Calculations on SrSb₂ (P2₁/m, #11) with PBEsol yield a unit cell dimension a of 4.836 Å, a length of lattice vector b of 4.322 Å, a c of 8.947 Å, a density of 6.032 g/cm3, an average nearest-neighbour interatomic distance of 3.074 Å and an average distance from Sr to its 10 nearest neighbors of 3.459 Å. Measurements on SrSb2 (P21/m) find a = 4.887, b = 4.28, c = 9.177 Å (experimental cell quoted from ICSD entry 52307, on the paper's own axes).
Calculations on HfSe₂ (P2₁/c, #14) with PBEsol yield a calculated E_gap of 0.38 eV. Measurements on HfSe2 (1T) find a band gap of 1.1 eV (indirect).
Calculations on WGe₂ (I4/mmm, #139) (under uniaxial strain of +0.5% in the [110] direction) with PBEsol yield a cell volume per atom of 15.0 Å^3/atom.
With DD-r2SCANH, we obtain for PbO (Pmn2₁, #31) a calculated E_gap of 2.80 eV. Measurements on PbO (P4/nmm) find a band gap of 1.94 eV (300 K, optical absorption).
Calculations on AgNiIn₃ (P3m1, #156) with r2SCAN yield a D(E) averaged from about 0.2 eV below to about 0.2 eV above EF of 0.233 states/eV per atom, a direction-averaged Drude plasma frequency of 5.323 eV, an in-plane Drude plasma frequency of 5.672 eV, an intraband plasma frequency ωp (E ∥ c) of 4.547 eV, a direction-averaged resistivity scaling figure of merit (ρ0λ) of 17.21 10⁻¹⁶ Ω m² and a basal-plane resistivity scaling figure of merit (ρ0λ) of 15.55 10⁻¹⁶ Ω m².
With r2SCAN+D3(BJ)-ATM, we obtain for YGa₂Ge₂ (I4/mmm, #139) a cell volume per atom of 20.0 Å^3/atom.
Calculations on Sn4SSeTe2 (Pmm2) (on the lattice of Pb4SSeTe2) with HSE06 yield a calculated smallest direct gap of 0.232 eV.
Calculations on TiZr₂S₆ (C2/m, #12) with rVV10 yield a cell volume per atom of 22.0 Å^3/atom.